formula	symmetry	system	method	remark	result	measured
ordered CaGe$_{0.5}$Si$_{0.5}$	Amm2, #38	-	PET-MAD-S 1.6 (machine-learned potential)	-	lowest optical phonon frequency at Γ (imaginary shown as negative) 106.9 cm^-1	-
AgHg2GaTe4	I-42m	-	HSEsol+SOC	-	calculated minimum direct band gap 0.188 eV	-
Cd4Te3O	P-43m	-	r2SCAN meta-GGA	-	N(E) within ~0.4 eV of E$_F$ 0.297 states/eV per atom; mixing enthalpy with respect to F$\bar{4}$3m CdTe and F$\bar{4}$3m CdO 121.9 meV atom⁻¹	-
BaZnGa	P6$_3$/mmc, #194	on the lattice of SrZnGa	PET-OMat-S (machine-learned potential)	without LO-TO splitting	ω$_{max}$(Γ) 174 cm^-1	-
germanium (Ge)	-	at 3 GPa	r2SCAN meta-GGA	-	mean phonon thermal conductivity κ$_{ph}$ at a temperature of 300 K 67.72 W m-1 K-1; average lattice thermal conductivity of the isotopically pure crystal at room temperature 76.94 W m-1 K-1	Ge (diamond, Fd-3m) at ambient pressure: thermal conductivity = 0.59 W/(cm K) (298 K)
Fe2CoNiPd4P4	I-42m	-	r2SCAN meta-GGA	-	average volume per atom 12.5 A^3/atom	-
In$_3$Sn	Pmmn, #59	-	MS-B86bl	-	average volume per atom 26.7 A^3/atom	-
ordered Ga$_{1.5}$Al$_{0.5}$PBi	Amm2, #38	-	PET-OMat-S (machine-learned potential)	without LO-TO splitting	ω$_{max}$(Γ) 369 cm^-1	-
CoAsO$_4$	C2/m, #12	-2.4% biaxial strain in the (100) plane	r2SCAN+rVV10	-	ΔE vs. the undeformed cell 21.15 meV atom⁻¹; mean in-plane normal stress in the tension-positive convention -14.31 GPa	-
Zn$_4$OTe$_3$	P$\bar{4}$3m, #215	-	HSE06 hybrid DFT	-	average volume per atom 23.7 A^3/atom	-
ordered ZnS$_{0.25}$Se$_{0.5}$Te$_{0.25}$	P4/mmm, #123	-	SevenNet-l3i5 (machine-learned potential)	-	formation enthalpy -0.36 eV per atom	-
CaZn$_2$O$_3$	P6$_3$mc, #186	-	MGGAC	-	calculated minimum direct band gap 1.823 eV	-
Y$_2$GaC	R$\bar{3}$m, #166	-	DFT (PBEsol)	-	Debye temperature (elastic) 315.5 K	-
MnCo$_2$Pd	P4mm, #99	at 9 GPa	PBEsol+DMFT	-	highest long-lived on-site d-electron moment in the paramagnetic (PM) phase 3.629 μB; largest instantaneous d-shell moment m$_{inst}$ 3.773 μB	-
CaGaAlS4	P4/nbm	-	CAM-B3LYP	-	average volume per atom 22.7 A^3/atom	-
Ag$_3$AuSe$_2$	R32, #155	-	PET-OMat-S (machine-learned potential)	-	lowest optical phonon frequency at Γ (imaginary shown as negative) 36.00 cm^-1	-
rock-salt sodium fluoride	Fm$\bar{3}$m, #225	-	PBEsol+D3	-	average volume per atom 12.2 A^3/atom	volume = 12.49 Å³/atom (341 K, diffraction)
Ca3AsFBr2	P4/mmm	-	DFT (PBEsol)	-	Debye temperature (elastic) 309.5 K	-
Ta$_6$C$_5$	C2/m, #12	-	r2SCAN meta-GGA	-	formation enthalpy -0.76 eV per atom	-
TlNaS	P4/nmm, #129	-	DFT (PBEsol)	doubtful: the cell is unstable against strain in DFT	elastic constant C$_{11}$ 45.62 GPa; elastic constant C$_{12}$ 16.19 GPa; elastic constant C$_{13}$ 22.03 GPa; elastic constant C$_{33}$ 57.72 GPa; elastic constant C$_{44}$ -7.89 GPa	-
Ta$_8$Si$_3$C	P422, #89	-	r2SCAN+rVV10	-	calculated band-gap energy 0.00 eV	-
CaNi$_3$In$_2$	P6/mmm, #191	-	DFT-LDA	-	average volume per atom 16.5 A^3/atom	-
InB4AsSb4	R3m	-	AM05	doubtful: it includes the strain energy of another functional's geometry	formation enthalpy 0.35 eV per atom	-
Mg2Hg2S3Se	R3m	-3% biaxial strain in the (11-20) plane	r2SCAN meta-GGA	-	ΔE vs. the undeformed cell 11.40 meV atom⁻¹; mean in-plane normal stress in the tension-positive convention -2.384 GPa	-
Be2CdZnSe4	R3m	-	DD-r2SCANH	-	calculated band-gap energy 2.95 eV	-
NaSr$_2$InI$_2$Br$_4$	P1, #1	-	r2SCAN meta-GGA	-	lattice parameter a 7.781 Å; lattice parameter b 8.083 Å; c-axis lattice parameter 8.275 Å; density 3.726 g/cm3; mean nearest-neighbour (NN) spacing 3.075 Å; shortest center-to-vertex distance in the Br coordination polyhedron 2.967 Å	-
Ga$_5$N$_2$P$_2$As	Imm2, #44	-	r2SCAN meta-GGA	-	effective mass of electrons 0.11 m₀	-
Ni$_2$SnSb	P$\bar{6}$m2, #187	-	r2SCAN meta-GGA	-	formation enthalpy -0.25 eV per atom	-
ZrTiSnS$_6$	P3m1, #156	-	PBEsol+DMFT	-	highest long-lived on-site d-electron moment in the paramagnetic (PM) phase 0.022 μB; largest instantaneous d-shell moment m$_{inst}$ 1.416 μB	-
Zr$_2$TiAu	P4/mmm, #123	-1.6% biaxial strain in the (100) plane	optB86b-vdW	-	N(E) within ~0.2 eV of E$_F$ 0.854 states/eV per atom; average Fermi velocity 2.823 10⁵ m/s	-
AuCaBi	F-43m	-	DFT-LDA	-	calculated band-gap energy 0.00 eV	-
TiSn$_3$S$_8$	P2/m, #10	-	DFT-LDA	-	average volume per atom 20.5 A^3/atom	-